Within HSE06+D3, Bi2Te2Se (#166) is found to have a formation energy per atom of -0.33 eV per atom. Experimentally, it has a formation enthalpy of -112 kJ/mol.

Within r2SCAN+rVV10, KCdCl3 (potassium cadmium trichloride) (#62) (NSP calculation) is found to have a formation energy per atom of -1.73 eV per atom. Experiment gives KCdCl3 (Pnma) a formation enthalpy of -844.7 kJ/mol (298 K, quoted from Glushko's handbook).

Within r2SCAN, GaPrSi (#63) is found to have a formation energy per atom of -0.48 eV per atom.

Within r2SCAN, Sc2N (#166) is found to have a formation energy per atom of -1.42 eV per atom.

Ta4Mo (I4/mmm) was studied in r2SCAN, where its formation energy per atom equals -0.08 eV per atom.

Ta6W5Ru (Immm) was studied in r2SCAN+rVV10, where its formation energy per atom equals -0.19 eV per atom.

Within r2SCAN, In2Sr4O7 (#14) is found to have a formation energy per atom of -2.48 eV per atom.

Within r2SCAN, InZnCl3 (#1) is found to have a formation energy per atom of -1.22 eV per atom.